Computed values

1. hexagonal yttrium oxide (P-3m1), -3.6% uniaxial strain along [1-100]: mBJ calculated E_gap 5.58 eV; vs experiment: unstrained Y2O3 (cubic, Ia-3): band gap 5.6 eV
2. MgBeSnPbP4 (I-4): evGW0@r²SCAN calculated E_gap 1.22 eV
3. Pb3HgTe4 (R-3m): HSE06 calculated E_gap 0.38 eV
4. CaFeNiSi2 (I-4m2), -1% biaxial strain in the (001) plane: HSE06 calculated E_gap 0.00 eV
5. CdFeRh4Al2 (P4/mmm): r²SCAN+SOC calculated E_gap 0.00 eV
6. KLiSn4Br10 (I422), on the lattice of KLiSn4I10: HSE06@PBE calculated E_gap 3.29 eV
7. Ti4IrAu (P4/mmm): OFR2 calculated E_gap 0.00 eV
8. delta-molybdenum mononitride (P63mc), at 5 GPa: LDA (VWN) calculated E_gap 0.00 eV; vs experiment: MoN (P63mc) at ambient pressure: band gap 0 eV (a metal, no gap)